Q: What does LAK give for a sheet of PbAt₂ (R-3m) (2 monolayers)?
A: The CBM depth below vacuum is 3.74 eV.

Task: estimate the DFT-LDA result for CrB-type VB.
Answer: E_form -0.91 eV per atom
When it is measured, the formation enthalpy is -138.49 kJ/mol (298 K).

Task: estimate the GGA-PBEsol result for the (100) surface of Zn3SSeTe (Imm2) (8.1 Å film).
Answer: surface energy σ 0.37 J m-2

Q: What does GGA-PBEsol give for the Ag₃ZnIn₃(0001) surface (P6₃/mmc) (11.1 Å thick film)?
A: The D(E) averaged from about 0.2 eV below to about 0.2 eV above EF is 0.399 states/eV per atom.

Task: estimate the WC result for Y₄BiTe₂S (Imma) (remark: doubtful: it includes the strain energy of another functional's geometry).
Answer: ΔE_mix vs. Cmmm Y₄BiTe₃ and Cmmm Y₄BiS₃ 88.99 meV atom⁻¹

Q: What does r²SCAN give for ordered Cd₀.₅Zn₀.₅Se (I-42d)?
A: The length of lattice vector a is 5.925 Å and the cell length c is 11.66 Å.

Task: estimate the GGA-PBEsol result for the AgCuGa₄(101) surface (P4/mmm) (10.2 Å thick film).
Answer: D(E) averaged from about 0.2 eV below to about 0.2 eV above EF 0.349 states/eV per atom

Task: estimate the GGA-PBEsol result for a neutral V_O center (next to 1 Te) in Ba₂La₂CoTe₂O₁₂ (R-3) (38 atoms per supercell).
Answer: calculated highest occupied to lowest unoccupied eigenvalue gap 0.000 eV

Task: estimate the GGA-PBEsol result for rock-salt SnSe (Fm-3m).
Answer: volume 26.2 Å3/atom
Experiment gives it a volume of 27.27 Å³/atom (diffraction).

Task: estimate the GGA-PBEsol result for ordered MnCo₂Si₀.₂₅Ge₀.₇₅ (Pm-3m).
Answer: volume 11.2 Å3/atom

Task: estimate the r²SCAN result for the KYO₂(11-20) surface (P6₃/mmc) (3.4 Å thick film).
Answer: surface energy σ 0.95 J m-2

Q: What does CHGNet 0.3.0 (machine-learned potential) give for Cd₄FeOSe₄ (I-4)?
A: The arithmetic mean of the Voigt and Reuss shear moduli is 9.25 GPa, the Young's modulus (Voigt–Reuss–Hill average) is 26.14 GPa, the C11 is 58.66 GPa, the C12 is 43.40 GPa, the C13 is 47.12 GPa and the C33 is 60.62 GPa.

Q: What does r²SCAN give for the Ru₄Rh(10-10) surface (P-3m1) (9.3 Å thick film)?
A: The electron work function is 4.80 eV.

Task: estimate the HSE result for the LaY₄Al₂(10-11) surface (R-3m) (13.5 Å thick film) (remark: doubtful: it includes the strain energy of another functional's geometry).
Answer: surface energy σ 1.02 J m-2

Q: What does GGA-PBEsol give for a neutral Zr vacancy in ZrNi2Zn3 (P6/mmm) (36-atom cell, from the pure elements)?
A: The formation energy E_f is 4.40 eV.

Task: estimate the DFT-LDA result for Co₃RhCu₄Al₈ (Imm2) (remark: doubtful: it includes the strain energy of another functional's geometry).
Answer: E_form -0.52 eV per atom